Calculated properties

BaAl₂ZrO₆ [R32], at 12 gigapascals | SevenNet-l3i5 (machine-learned potential) | volume per atom: 10 Å3/atom
fcc Ir [Fm3̄m] | DFT (PBE) | volume per atom: 14 Å3/atom [experiment: volume = 14.15 Å³/atom (diffraction)]
B1 CdSe, Pnma starting geometry | PBE+D3(BJ) | volume per atom: 23 Å3/atom [experiment: CdSe (P63mc): volume = 28.05 Å³/atom (diffraction)]
LaAgO₃ [Pm3̄m], at 10 gigapascals | rSCAN | volume per atom: 13 Å3/atom